Computed values

TaV3Co4Ge4 [Cc] by DFT-PBEsol => cell volume per atom 12.8 Å³ per atom
Al4As3Sb [P-4m2] by WC => cell volume per atom 24.4 Å³ per atom
ScAl2B5N8 [P3m1] by r2SCAN+D3(BJ) => cell volume per atom 10.7 Å³ per atom
C7H8N4S [P2_1], at a pressure of 2 GPa by PET-MAD-S 1.6+D3(BJ) (machine-learned potential) => cell volume per atom 8.6 Å³ per atom; vs experimental value: C7H8N4S (P21) at ambient pressure: volume 10.49 Å³/atom (296 K, diffraction)
In2Ga2Te3S [Cmcm] by PET-OMAD-S (machine-learned potential) => cell volume per atom 27.2 Å³ per atom
Zr2Co2Li [Immm] by DFT (r2SCAN) => cell volume per atom 15.6 Å³ per atom
Ta5W2 [I4/mmm] by DFT-PBEsol => cell volume per atom 17.0 Å³ per atom
CaHgAs [C2/m] by SevenNet-l3i5+D3(BJ) (machine-learned potential) => cell volume per atom 25.0 Å³ per atom
palmierite-type Ba3Nb2O8, biaxial ε_∥ = +0.5%, (0001) plane by DFT (r2SCAN) => cell volume per atom 17.5 Å³ per atom; vs experimental value: unstrained Ba3Nb2O8 (R-3m): volume 17.29 Å³/atom (diffraction)
Cu2CdSnSe3Te [Ama2] by DFT-PBEsol => cell volume per atom 25.3 Å³ per atom
Co5Ni3 [I-4m2] by EAM (force field) => cell volume per atom 11.1 Å³ per atom
Ca3STe2 [P-3m1] by DFT (r2SCAN) => cell volume per atom 29.1 Å³ per atom
pyrochlore lead metastannate, at a pressure of 4 GPa by hybrid DFT (HSE06) => cell volume per atom 14.5 Å³ per atom; vs experimental value: PbSnO3 (Fd-3m) at ambient pressure: volume 15.39 Å³/atom (diffraction)
CeAu4ZnGa [P4_2/mmc] by DFT-PBEsol => cell volume per atom 18.4 Å³ per atom
MoN (molybdenum mononitride) [P6_3/mmc] by MS1 => cell volume per atom 10.0 Å³ per atom; vs experimental value: MoN (P63mc): volume 10.01 Å³/atom (diffraction)
Ni3C (nickel carbide) [P6_322] by DFT (r2SCAN) => cell volume per atom 9.6 Å³ per atom
BeZnSiGeAs4 [P1] by DFT (r2SCAN) => cell volume per atom 20.7 Å³ per atom
Bi2FeAlO6 [P4/mmm] by DFT (r2SCAN) => cell volume per atom 10.9 Å³ per atom
ScPtSi [I4_1md] by MACE-MPA-0 (machine-learned potential) => cell volume per atom 18.2 Å³ per atom
MgCd3ZnS3Se2 [Cm], Cm configuration, 42% heteroatomic pairs by DFT-PBEsol (remark: doubtful: it relaxed to a cell whose proportions differ from the given one's by over 8%) => cell volume per atom 24.3 Å³ per atom
PbMg5Se4Te2 [P3m1] by DFT-PBEsol => cell volume per atom 30.3 Å³ per atom
Na2ScCrO4 [P2/m] by MACE-MPA-0 (machine-learned potential) => cell volume per atom 11.5 Å³ per atom
Sn4H8N2S2 [C2/c] by rVV10 => cell volume per atom 16.4 Å³ per atom
Cd2SSe [P3m1] by DFT (r2SCAN) => cell volume per atom 27.2 Å³ per atom